Simulation summary

ferrous chloride (FeCl2) (C2/m) by WC (remark: not the ground state) → magnetic moment per atom 0.00 Bohr magnetons per atom; vs measured: FeCl2 (R-3m): saturation moment per atom = 1.467 μB (single crystal, in a saturating field, 4.2 K, saturation magnetisation above the metamagnetic transition)
H3AlO3 (P2_12_12_1), biaxially strained by +2% in the (001) plane, cell otherwise fixed by MACE-MPA-0 (machine-learned potential) → E_strained − E_unstrained 4.183 meV atom⁻¹, half-trace of the in-plane stress tensor (compression negative) 4.581 GPa
Al3P2As (P3m1), +1.5% uniaxial strain along [1-100], other dimensions held by PET-OMAD-S (machine-learned potential) → E_strained − E_unstrained 1.997 meV atom⁻¹, longitudinal stress in uniaxial tension (+) or compression (−) 1.978 GPa
WMoS3Se (R3m), (0001) in-plane biaxial strain of +1.5% by rev-vdW-DF2 → direction-averaged hole mass m_h (harmonic mean) 0.711 m_0, E_strained − E_unstrained 6.415 meV atom⁻¹, half-trace of the in-plane stress tensor (compression negative) 3.755 GPa